{"formula": "Pb2HfTiO6", "sg": "I4mm", "xc": "HSE06", "calculated least direct gap [eV]": 3.80}
{"formula": "ZrKRb2TeBrF4", "sg": "I4mm, #107", "xc": "HSE06", "calculated least direct gap [eV]": 4.11, "calculated band gap with spin-orbit coupling [eV]": 3.79}
{"formula": "Li24Zr6O29", "sg": "Cm, #8", "xc": "HSE06", "calculated least direct gap [eV]": 4.87}
{"formula": "V2SiO4", "sg": "Imma", "xc": "r2SCAN+U", "calculated least direct gap [eV]": 2.27}
{"formula": "MoNiO4", "sg": "I41md, #109", "expt.": "MoNiO4 (C2/m): smallest direct gap = 2.99 eV (single crystal, 295 K, optical absorption)", "xc": "r2SCAN+U", "calculated least direct gap [eV]": 1.90}
{"formula": "Fe4SiCl12F4", "sg": "F-43m, #216", "xc": "r2SCAN+U+rVV10", "calculated least direct gap [eV]": 1.70}
{"formula": "InTiO3", "sg": "P-31m", "xc": "r2SCAN+U", "calculated least direct gap [eV]": 3.18}
{"formula": "Hf2Cu2O5", "sg": "C2/c, #15", "xc": "r2SCAN", "calculated least direct gap [eV]": 0.61}
{"formula": "WZnN2", "sg": "P63/mmc, #194", "xc": "HSE06", "calculated least direct gap [eV]": 2.39}
{"formula": "Zn3Te2Se", "sg": "Cc", "xc": "HSE06", "calculated least direct gap [eV]": 2.23}
{"formula": "wurtzite-derived Mg2PN3", "xc": "HSE06", "calculated least direct gap [eV]": 5.78}
{"formula": "CrHoO4", "sg": "P21/c, #14", "xc": "r2SCAN", "remark": "4f levels left out", "calculated least direct gap [eV]": 0.34}
{"formula": "Ru2SrTe5", "sg": "Pmn21, #31", "xc": "r2SCAN", "calculated least direct gap [eV]": 0.30}
{"formula": "CuFeAsI", "sg": "P21/c, #14", "xc": "r2SCAN+rVV10", "calculated least direct gap [eV]": 0.07}
{"formula": "RuPoBr6", "sg": "R-3m, #166", "xc": "r2SCAN+rVV10", "calculated least direct gap [eV]": 1.43}
{"formula": "TaGa2O5", "sg": "I4/m, #87", "xc": "r2SCAN", "calculated least direct gap [eV]": 1.33}
{"formula": "rock-salt LaAs", "xc": "r2SCAN", "calculated least direct gap [eV]": 0.41}
{"formula": "AlPO4", "sg": "P-43m", "xc": "r2SCAN", "calculated least direct gap [eV]": 6.78}
{"formula": "NiNa2KO2", "sg": "I4/mmm, #139", "xc": "HSE06", "calculated least direct gap [eV]": 3.01}
{"formula": "Hf7Ca2O16", "sg": "R-3, #148", "xc": "HSE06", "calculated least direct gap [eV]": 6.01, "calculated band gap with spin-orbit coupling [eV]": 5.98}
{"formula": "Sc2MgTe4", "sg": "C2/m, #12", "xc": "r2SCAN+rVV10", "calculated least direct gap [eV]": 0.84}
{"formula": "Sc2NiO5", "sg": "C2/c, #15", "xc": "r2SCAN+U", "calculated least direct gap [eV]": 1.64}
{"formula": "LaIBr2", "sg": "P21/m, #11", "xc": "r2SCAN+rVV10", "calculated least direct gap [eV]": 3.00}
{"formula": "MoIn2O5", "sg": "P1, #1", "xc": "r2SCAN+U", "calculated least direct gap [eV]": 0.77}